Formula & Symmetry & System & experimental value & Method & Volume [Å³/atom] \\
\hline
NiAs-type ScTe & - & - & - & RPBE & 26.4 \\
fluorite-type LaH2 & No. 225 & -1% biaxial strain in the (001) plane & unstrained LaH2 (Fm-3m): volume 15.00 Å³/atom (diffraction) & PBE & 14.9 \\
Au & Fm-3m & at 4 GPa & Au (Fm-3m) at ambient pressure: volume 16.96 Å³/atom (diffraction) & PBEsol & 16.6 \\
CdHgS2 & P-4m2 & - & - & PET-OMAD-S (machine-learned potential) & 25.0 \\